First-principles data

Formula & Symmetry & Case & Method & Remark & Result & expt. \\
\hline
O8RbS2Tl & R32 & vanadium on the S site, sublattice concentration 1/8 & r2SCAN & - & net spin moment of the cell 1 μB; largest spin moment on one atom 0.246 μB & - \\
Ge3Si & P3m1 & P_{Si} (site 1 of 4), sublattice concentration 1/12 & r2SCAN & - & lattice constant a 3.963 Å; lattice constant c 25.87 Å; mean distance from the doped site to its 4 nearest neighbours 2.397 Å; change in volume per atom -0.242 % & - \\
Cl6MgMn2 & C2/m & - & PBEsol+DMFT & not the ground state & largest lasting moment of a d shell in the paramagnet 4.868 μB; largest instantaneous moment of a d shell 4.881 μB & - \\
La3Bi2Te & P-3m1 & (11-20) surface, 9.2 Å film & PBEsol & - & density of states within about 0.2 eV of the Fermi level 0.475 states/eV per atom & - \\
CsP2S7V & C2 & - & r²SCAN+D3(BJ) & - & calculated widest gap near the Fermi level 0.722 eV; calculated gap between filled and empty levels 0.722 eV & - \\
geikielite (MgO3Ti) & R-3 & Cd_{Ti}, 12.5% Cd-doped & LDA & - & net spin moment of the cell 2 μB; largest spin moment on one atom 0.391 μB & - \\
NbS6Se4Sn4 & P3m1 & Bi_{Se} (site 3 of 4), sublattice concentration 1/12 & HSE06+D3(BJ) & doubtful: the cells may differ in a second way, such as a distortion that only some of them made, so their differences needn't come from the stated change & density of states within about 0.4 eV of the Fermi level 0.110 states/eV per atom & - \\
AlCaSi & I4_1md & - & r2SCAN & - & density of states within about 0.4 eV of the Fermi level 0.335 states/eV per atom & - \\
P5Tl & Pmc2_1 & Se_{P} (site 4 of 8), sublattice concentration 1/20 & PET-OMat-S (machine-learned potential) & - & substitution energy -0.19 eV & - \\
Ag4Al & I4/m & (110) surface, 13.5 Å thick layer & LDA & - & density of states within about 0.2 eV of the Fermi level 0.326 states/eV per atom & - \\
β-O4SiSr2 & P2_1/c & Ru_{Sr} (17-fold site), sublattice concentration 1/8 & PBEsol+DMFT & - & largest lasting moment of a d shell in the paramagnet 3.731 μB; largest instantaneous moment of a d shell 3.765 μB & - \\
CoCu3 & C2/m & (010) surface, 3.7 Å thick layer & r2SCAN & - & work function 4.42 eV & - \\
Ba2CaCu2O6Zn & P4/mmm & (101) surface, 11.0 Å thick layer & r2SCAN & doubtful & work function 3.29 eV & - \\
Br2Ca3O4Si & P-1 & (010) surface, 14.6 Å thick layer & HSE06 & - & electron affinity 1.55 eV & - \\
La2P2PtRh & P3m1 & V_{Rh}⁰, 54 atoms per supercell & mBEEF & - & density of states within about 0.4 eV of the Fermi level 0.373 states/eV per atom & - \\
BaO5Se2 & C2/c & - & rVV10 & - & electron effective mass 1.04 electron masses & - \\
K2MgH4Cr2O10 & P-1 & - & HSE06 & - & calculated widest gap near the Fermi level 4.267 eV; calculated gap between filled and empty levels 4.267 eV & - \\
Y3Si & Pnma & (010) surface, 13.6 Å film & HSE06 & - & density of states within about 0.2 eV of the Fermi level 0.770 states/eV per atom & - \\
Br2IK & R-3m & V_{K}⁰, 28-atom supercell, referenced to the pure elements & PBEsol & - & formation energy 4.06 eV & - \\
AsNa2Tl & P2_1/m & (010) surface, 11.3 Å thick layer & optPBE-vdW & doubtful: it includes the strain energy of another functional's geometry & surface energy 0.43 J/m² & - \\
Al4InN2P3 & R3m & As_{P} (site 2 of 3), 4.76% As-doped & HISS & doubtful: the cell isn't fully relaxed & calculated widest gap near the Fermi level 0.993 eV; calculated gap between filled and empty levels 0.993 eV & - \\
Cu2GeSe4Zn & Fmm2 & - & BEEF-vdW & - & volume 23.2 Å³ per atom & Cu2GeSe4Zn (I-42m): volume = 21.73 Å³/atom (diffraction) \\
Ba2Bi3O2Sr4 & I4/mmm & (101) surface, 9.9 Å thick layer & HSEsol & - & work function 2.99 eV & - \\
Al2Au5Zn2 & C2/m & (110) surface, 8.2 Å thick layer & r2SCAN & - & mean distance to the nearest neighbour 2.571 Å; distance between the film's outermost nuclei 7.536 Å; shortest distance between two atoms 2.530 Å & - \\
CaPd2Sn & Pmmn & (010) surface, 10.2 Å thick layer & r2SCAN & - & calculated band gap 0.00 eV & - \\
NbW8 & - & (100) film, about 10 Å thick, with Mo for the outermost W & r2SCAN & - & work function 4.03 eV & - \\
zircon-type LuVO4 & I41/amd & - & HSE06 & - & lattice constant a 7.036 Å; lattice constant c 6.210 Å; density 6.264 g/cm³; mean distance to the nearest neighbour 1.789 Å; shortest distance between two atoms 1.694 Å & a = 7.026, c = 6.231 Å (zircon), density = 6.23 g/cm³ (zircon type) \\
Pt4S3Se5 & Pm & ultrathin sheet, layer count 2 & HSE12s & - & calculated smallest direct gap 1.496 eV & - \\
GaIr4MoRh2 & P4/mmm & - & PBEsol & - & bulk modulus 316 GPa & - \\
Be2Ge2PSb2As & P1 & - & PBEsol & - & shear modulus (Hill average) 46.72 GPa; Young's modulus (Hill average) 114.2 GPa; highest zone-centre vibration of the computed cell 587.9 cm⁻¹; energy of mixing from Be2Ge2PAs3 and Be2Ge2PSb3 in the C2 structure 3.863 meV/atom; Poisson's ratio (Hill average) 0.223; longitudinal speed of sound in a polycrystal 5.139 km/s & - \\
Hf5N4 & I4/m & (101) surface, 11.5 Å thick layer & HSEsol & doubtful: it includes the strain energy of another functional's geometry & surface energy 2.53 J/m² & - \\
GeTa & P2_13 & (001) surface, 7.6 Å thick layer & r2SCAN & - & work function 4.22 eV & - \\